Computed values

Calculations on orthorhombic TiCu$_2$Zn$_2$ in Immm, no. 71 with r2SCAN meta-GGA yield a mean Bader atomic volume of titanium of 11.4 Å³, a mean Bader atomic volume of copper of 13.5 Å³ and a mean Bader atomic volume of zinc of 14.6 Å³.
Calculations on triclinic C$_{38}$H$_{16}$Cl$_8$O$_4$S$_4$ in P-1, no. 2 with r²SCAN+rVV10 yield a ⟨q$_{Bader}$⟩(C) of 0.08 e, a ⟨q$_{Bader}$⟩(H) of 0.10 e, a ⟨q$_{Bader}$⟩(O) of -1.16 e, a ⟨q$_{Bader}$⟩(S) of 0.38 e and a ⟨q$_{Bader}$⟩(Cl) of -0.18 e.
Calculations on triclinic C$_{25}$H$_{28}$N$_2$O$_{12}$S$_2$ in P1, no. 1 with r²SCAN+rVV10 yield a conduction-band density-of-states effective mass of 9.9 m_e, an electron effective density of states (Nc) at 300 K of 7.9e+20 per cm³, an energy of the next conduction band above the lowest one of 0.12 eV, a m$_h$* of 8.9 m_e, a m$_h$* (DOS) of 6.7 m_e and a valence band effective density of states N$_v$ at 300 K of 4.4e+20 per cm³.
Calculations on monoclinic LiTa$_3$O$_8$ in C2/c, no. 15 with GW (G₀W₀@r²SCAN) yield a calculated band gap of 5.34 eV.
Calculations on tetragonal CaCu$_2$F$_{12}$ in P-4m2, no. 115 with r²SCAN+rVV10 yield a m* of holes parallel to the (001) plane of 4.5 m_e and a hole effective mass along the c axis of 4.1 m_e.
With r2SCAN meta-GGA, we obtain for TlCaO2Br in P21/m a zz component of the Br electric-field-gradient tensor in its principal axis system of 17.0 ×10²¹ V/m², a η of the EFG at Br of 0.03, a Br quadrupolar coupling magnitude of 127 MHz and a highest NQR transition frequency for Br of 63.5 MHz.
Calculations on orthorhombic Ca$_2$MnGaO$_5$ in Ima2, no. 46 with HSE06 hybrid DFT yield a calculated band gap of 0.30 eV.
With r2SCAN meta-GGA, we obtain for tetragonal RhPd$_4$Pt$_{15}$ in P4/mmm, no. 123 a mean Bader atomic volume of rhodium of 13.3 Å³, a mean Bader atomic volume of palladium of 13.5 Å³ and a mean Bader atomic volume of platinum of 15.7 Å³.
With r²SCAN+rVV10, we obtain for monoclinic AgAuSn$_2$Te$_4$ in P2/m, no. 10 an imaginary part of the interband dielectric function at 0.5 eV of 16, an imaginary part of the interband dielectric function at 0.75 eV of 9.9, an imaginary part of the interband dielectric function at 1 eV of 19, an imaginary part of the interband dielectric function at 1.25 eV of 22, an imaginary part of the interband dielectric function at 1.5 eV of 26 and an imaginary part of the interband dielectric function at 2 eV of 22.
Calculations on BaMg2PtSi in I4mm with r2SCAN meta-GGA yield a plasma energy of 3.95 eV, a r.m.s. Fermi speed of 5.95 ×10⁵ m/s, a λ × ρ$_0$ of 22.0 ×10⁻¹⁶ Ω m², a lowest free-carrier plasma energy of 2.95 eV, a maximum Drude plasma frequency of 5.44 eV and a product of bulk resistivity and mean free path (ρ$_{0λ}$) along the optimal axis of 13.9 ×10⁻¹⁶ Ω m².
Calculations on cubic Ca$_6$Bi$_2$NS in Fm-3m, no. 225 with r²SCAN+rVV10 yield a bare conduction-electron plasma energy E$_p$ of 2.71 eV, a lowest volume plasmon energy E$_p$ of 9.30 eV, a solar absorptivity of the opaque material of 68 %, a luminous transmittance T$_{lum}$ for a 10 nm thin film of 68 % and an average interband contribution to Im(ε) in the 800–2500 nm range of 4.8.
Calculations on Cr2PdC in R3m with r2SCAN meta-GGA yield a spectral reflectance R(λ) at 450 nm of 50 %, a spectral reflectance R(λ) at 550 nm of 51 %, a spectral reflectance R(λ) at 633 nm of 56 % and a spectral reflectance R(λ) at 650 nm of 58 %.
Calculations on rocksalt thorium monophosphide with r2SCAN meta-GGA yield a shear modulus of 57.7 GPa, a tensile modulus of 149 GPa, a Poisson's ratio ν of 0.29, a ρ of 8.64 g/cc, a bulk modulus of elasticity of 117 GPa and a universal anisotropy factor A$_U$ of 2.0. Measurements on ThP (Fm-3m) find a density of 8.81 g/cm³ (cubic) and a bulk modulus of 137 GPa (high-pressure X-ray diffraction).
Calculations on monoclinic Ba$_3$Rh$_2$Ga$_4$ in C2/m, no. 12 with r2SCAN meta-GGA yield a number of electrons in occupied 5p states per Ba atom of 5.9, a DOS-weighted average of E − E$_F$ over occupied Ba 5p states of -13.82 eV, a number of electrons in occupied 4d states per Rh atom of 8.5, a DOS-weighted average of E − E$_F$ over occupied Rh 4d states of -2.26 eV, a number of electrons in occupied 4s states per Ga atom of 1.4 and a DOS-weighted average of E − E$_F$ over occupied Ga 4s states of -6.04 eV.
With r2SCAN meta-GGA, we obtain for trigonal SrYNi$_2$P$_2$ in P-3m1, no. 164 a spectral reflectance R(λ) at 450 nm of 30 %, a spectral reflectance R(λ) at 550 nm of 48 %, a spectral reflectance R(λ) at 633 nm of 48 % and a spectral reflectance R(λ) at 650 nm of 46 %.
Calculations on tetragonal K$_2$NaMnCl$_6$ in I4/m, no. 87 with r²SCAN+U+rVV10 yield a magnetic polarization J of 0.19 T.
Calculations on orthorhombic LiH$_2$At in Cmcm, no. 63 with r²SCAN+rVV10 yield a m$_h$* (DOS) of 2.4 m_e, a valence band effective density of states N$_v$ at 300 K of 9.2e+19 per cm³ and an energy offset between the first and second valence bands of 0.20 eV.
Calculations on tetragonal Mg$_5$Pt$_4$Au in P4/mmm, no. 123 with r2SCAN meta-GGA yield a plasma energy of 6.56 eV, a r.m.s. Fermi speed of 11.0 ×10⁵ m/s, a λ × ρ$_0$ of 13.4 ×10⁻¹⁶ Ω m², a lowest free-carrier plasma energy of 6.03 eV, a maximum Drude plasma frequency of 7.50 eV and a product of bulk resistivity and mean free path (ρ$_{0λ}$) along the optimal axis of 11.2 ×10⁻¹⁶ Ω m².
With r2SCAN meta-GGA, we obtain for RbNaHfCl6 in P-31c a non-SOC r2SCAN band gap of 4.86 eV.
With r2SCAN meta-GGA, we obtain for monoclinic BaGa$_4$O$_7$ in C2/c, no. 15 a number of electrons in occupied 2p states per O atom of 5.0 and an occupied O 2p band center relative to the valence band maximum of -2.22 eV.
Calculations on monoclinic Rb$_2$InNpCl$_6$ in P2$_1$/c, no. 14 with r²SCAN+U yield a neptunium site moment of 3.70 Bohr magnetons.
Calculations on orthorhombic TbTeI in Pmmn, no. 59 with r²SCAN+rVV10 yield an electron band mass of 0.73 m_e.
Calculations on CoNiIrGa in F-43m with r2SCAN meta-GGA yield a number of electrons in occupied 4s states per Ga atom of 1.2, a DOS-weighted average of E − E$_F$ over occupied Ga 4s states of -7.95 eV, a number of electrons in occupied 4p states per Ga atom of 2.6 and a DOS-weighted average of E − E$_F$ over occupied Ga 4p states of -4.49 eV.
Calculations on K2GeSe3 in C2/m with r²SCAN+rVV10 yield a calculated minimum direct energy gap of 1.77 eV.
Calculations on rutile niobium dioxide with r2SCAN meta-GGA yield a wavelength at the reflectance minimum of 400 nm and a reflectance at the local minimum of the reflection spectrum of 12 %.
With r2SCAN meta-GGA, we obtain for orthorhombic LaYPtCu in Amm2, no. 38 a spectral reflectance R(λ) at 450 nm of 42 %, a spectral reflectance R(λ) at 550 nm of 44 %, a spectral reflectance R(λ) at 633 nm of 50 % and a spectral reflectance R(λ) at 650 nm of 52 %.
Calculations on ICl5 in Pm with r²SCAN+rVV10 yield a Fermi-level density of states g(E$_F$) in the presence of SOC of 0.33 per eV per atom.
Calculations on triclinic CrCo$_3$Ni in P-1, no. 2 with r2SCAN meta-GGA yield a minimum Co–Co interatomic distance of 2.44 Å, a Co–Ni nearest-neighbor distance of 2.44 Å and a Cr–Co nearest-neighbor distance of 2.46 Å.
With r²SCAN+U+rVV10, we obtain for triclinic CsHg$_2$MnBr$_8$ in P-1, no. 2 an effective mass of electrons at an angle of 23° to [1−10] of 1.4 m_e, an effective electron mass along a direction 26° from [010] of 2.6 m_e and an effective mass of electrons at an angle of 19° to [101] of 3.8 m_e.
Calculations on orthorhombic Mn$_3$VO$_6$ in Cmc2$_1$, no. 36 with HSE06 hybrid DFT yield a calculated band gap of 2.97 eV.
With r2SCAN meta-GGA, we obtain for tetragonal SrMg$_4$Rh$_2$ in P4$_2$/mnm, no. 136 a ΔE$_f$ of -0.32 eV/atom.
With r2SCAN meta-GGA, we obtain for orthorhombic Cs$_2$PdAuO$_4$ in Amm2, no. 38 an electron effective mass along [100] of 1.4 m_e, an electron effective mass along the b axis of 23 m_e and an electron mass parallel to the c-axis of 47 m_e.